Cs2LiLuI6 in P4/mmm, P4/mmm order with 67% unlike pairs / DFT-r2SCAN / atomic volume: 42.9 Å³ per atom
Cr2Se3 in P-31c, #163 / DFT-r2SCAN / atomic volume: 20.4 Å³ per atom [lab value: Cr2Se3 (R-3): volume 19.49 Å³/atom (diffraction)]
C2H4FNS in P-1, at 1 GPa / rev-vdW-DF2 / atomic volume: 10.3 Å³ per atom
1T-PtS2 / GFN1-xTB (tight binding) (remark: doubtful: it relaxed to a cell whose proportions differ from the given one's by over 8%) / atomic volume: 16.1 Å³ per atom [lab value: volume 18.26 Å³/atom (diffraction)]